Computed values

Experiment gives TiPo (P63/mmc) a volume of 22.66 Å³/atom (diffraction). r²SCAN predicts that TiPo [P6_3/mmc] has an atomic volume of 23.6 A^3/atom.
GAM gives Ti2BiSb3 (titanium bismuth antimonide) [Fmm2] (+1% (001) biaxial strain) an atomic volume of 22.4 A^3/atom.
MACE-MPA-0 (machine-learned potential) gives the Ag-Au-In-Bi compound Ag10Au2In3Bi [Pmmm] an atomic volume of 19.6 A^3/atom.
In experiments on NaBaP (P-62m), the volume is 28.37 Å³/atom (diffraction). BLYP predicts that NaBaP (sodium barium phosphide) [F-43m] has an atomic volume of 34.7 A^3/atom.
PET-MAD-S 1.6 (machine-learned potential) predicts that the Cu-Ni-Al compound CuNiAl12 [R-3] (uniaxial strain ε = -1% along [11-20]) has an atomic volume of 14.8 A^3/atom.
r²SCAN gives the Ta-Ti-Ru compound TaTiRu10 [Pmmm] an atomic volume of 14.2 A^3/atom.
PET-OMat-S (machine-learned potential) predicts that Cu2CrSiSe4 [Pmn2_1] (+3.6% (100) biaxial strain) has an atomic volume of 22.8 A^3/atom.
GGA-PBEsol gives LaAg2O4 [I41/a] (-1.5% biaxial strain in the (001) plane) an atomic volume of 13.2 A^3/atom.
r²SCAN predicts that the Co-Ga-Sn compound Co4Ga3Sn [P4/mmm] has an atomic volume of 12.4 A^3/atom.
GGA-PBEsol gives the Co-Cu-Rh-Al compound Co4CuRhAl2 [Cmmm] an atomic volume of 11.4 A^3/atom.
Experimentally, C15H15N3O2 (P-1) at ambient pressure has a volume of 9.46 Å³/atom (120 K, diffraction). rVV10 predicts that C15H15N3O2 [P-1] (at 1 gigapascals) has an atomic volume of 8.5 A^3/atom.
MACE-MPA-0 (machine-learned potential) gives Ge3Hg3Se5Te [C2/m] an atomic volume of 24.6 A^3/atom.
r²SCAN gives Zr6PdSe2 [P-62m] an atomic volume of 20.1 A^3/atom.
GGA-PBEsol gives Mn3Ge [P63/mmc] an atomic volume of 11.5 A^3/atom.
rev-vdW-DF2 predicts that HoSCl [Pmmn] (+1.5% uniaxial strain along [001]) has an atomic volume of 26.5 A^3/atom.
r²SCAN predicts that MnIrBi3 [Cmmm] has an atomic volume of 26.0 A^3/atom.
Experiment gives HgO (Imm2) a volume of 16.13 Å³/atom (diffraction). MACE-MPA-0 (machine-learned potential) gives rock salt mercury(II) oxide [Fm-3m] an atomic volume of 15.0 A^3/atom.
Stillinger-Weber (force field) gives HgZn4S2Te3 [Cm] (-2.25% (001) biaxial strain) an atomic volume of 25.3 A^3/atom.
CHGNet 0.3.0 (machine-learned potential) predicts that MoWN4 [P-6m2] (+3% biaxial strain in the (11-20) plane) has an atomic volume of 9.8 A^3/atom.
Experiment gives C4H10Br2CuN10 (P-1) at ambient pressure a volume of 11.06 Å³/atom (295 K, diffraction). HSE06+D3(BJ) gives C4H10Br2CuN10 [P-1] (at 2 gigapascals) an atomic volume of 9.8 A^3/atom.
SevenNet-0 (machine-learned potential) gives Cd3HgZn4Se8 (cadmium mercury zinc selenide) [R3m] (at 6 gigapascals) an atomic volume of 24.3 A^3/atom.
GGA-PBEsol gives CaLaMn4Ge4 (calcium lanthanum manganese germanide) [P4/mmm] an atomic volume of 17.1 A^3/atom.
HSEsol predicts that the Hf-Ru-Al compound Hf2RuAl3 [P6_3/mmc] (uniaxial strain ε = +1.2% along [11-20]) has an atomic volume of 16.5 A^3/atom.
r²SCAN predicts that Mo3Si4C7 [R3m] (at 7.5 gigapascals) has an atomic volume of 11.0 A^3/atom.